First-principles data

When LiAlW2Si3N8 in P21/m is calculated with HSE06, the theoretical lowest direct bandgap is 2.72 eV and the theoretical band gap with SOC is 2.63 eV.
We ran HSE06+D3 on Ca2TeBr2 in P-3m1 and found that its theoretical lowest direct bandgap is 4.14 eV, its density is 3.95 g/cm^3 and its ΔE vs. competing phases is 14 meV per atom.
We ran HSE06 on Cu2CdGeTe2S2 in C2 and found that its theoretical lowest direct bandgap is 1.04 eV.
When ScMg$_2$KS$_4$ in P$\bar{3}$m1 is calculated with HSE06, the theoretical lowest direct bandgap is 3.76 eV.
When Si3As4 in P21/m is calculated with HSE06, the theoretical lowest direct bandgap is 1.77 eV.
When Bi$_2$Sb$_2$C$_3$H$_6$Te$_5$Cl$_2$ in P1 is calculated with r2SCAN, the theoretical lowest direct bandgap is 0.89 eV.
We ran HSE06 on VCu$_3$O$_4$ in I$\bar{4}$2m and found that its theoretical lowest direct bandgap is 2.00 eV. As measured, it has an optical gap of 1.17 eV (roughly, at an unstated temperature, by diffuse reflectance, on a powder).
When Ta$_3$HoO$_6$ in P6$_3$22 is calculated with HSE06 (remark: 4f levels left out), the theoretical lowest direct bandgap is 2.45 eV.
When AlTlO$_3$ in P6$_3$/mmc is calculated with HSE06, the theoretical lowest direct bandgap is 2.74 eV.
We ran HSE06 on SnPbLi$_2$Te$_3$ in R$\bar{3}$m and found that its theoretical lowest direct bandgap is 0.92 eV.
When CrInS$_3$ in R$\bar{3}$ is calculated with HSE06, the theoretical lowest direct bandgap is 2.24 eV and the theoretical band gap with SOC is 2.18 eV.
We ran HSE06 on Sm$_2$Hg$_2$W$_3$O$_{16}$S in P1 (remark: 4f levels left out) and found that its theoretical lowest direct bandgap is 4.27 eV and its theoretical band gap with SOC is 3.90 eV.
We ran HSEsol on Al$_3$BeAs$_3$Se in Pmn2$_1$ and found that its theoretical lowest direct bandgap is 2.44 eV, its theoretical band gap with SOC is 2.30 eV, its density is 3.88 g/cm^3 and its ΔE vs. competing phases is 58 meV per atom.
When Au$_3$GdO$_6$ in R$\bar{3}$ is calculated with HSE06, the theoretical lowest direct bandgap is 2.81 eV and the theoretical band gap with SOC is 2.69 eV.
We ran HSE06 on HfSnO4 in P2/c and found that its theoretical lowest direct bandgap is 5.25 eV.
When ZnCdGeSe$_4$ in I$\bar{4}$ is calculated with r2SCAN, the theoretical lowest direct bandgap is 2.00 eV.
When Cd$_5$OS$_4$ in I$\bar{4}$m2 is calculated with HSE06, the theoretical lowest direct bandgap is 1.74 eV and the theoretical band gap with SOC is 1.72 eV.
We ran HSE06 on Ca2CdAs2 in Pnma and found that its theoretical lowest direct bandgap is 1.44 eV, its density is 4.41 g/cm^3 and its ΔE vs. competing phases is -44 meV per atom. When Ca2CdAs2 (Cmc21) is measured, the band gap is 1.0 eV (UV/vis absorption).
When sinoite (Si$_2$ON$_2$) is calculated with HSE06, the theoretical lowest direct bandgap is 6.60 eV.
When USr$_3$O$_6$ in P2$_1$/c is calculated with HSE06, the theoretical lowest direct bandgap is 4.17 eV and the theoretical band gap with SOC is 3.81 eV.
When LiCuBeSiS4 in I-4 is calculated with HSE06, the theoretical lowest direct bandgap is 3.53 eV, the density is 2.85 g/cm^3 and the ΔE vs. competing phases is -1 meV per atom.
We ran HSE06 on Ag$_3$AsS$_4$ in Pmn2$_1$ and found that its theoretical lowest direct bandgap is 1.57 eV.
When SiOS in P4$_1$ is calculated with r2SCAN, the theoretical lowest direct bandgap is 4.02 eV.
We ran HSE06 on Sn$_5$AlK in P3$_1$21 and found that its theoretical lowest direct bandgap is 1.02 eV.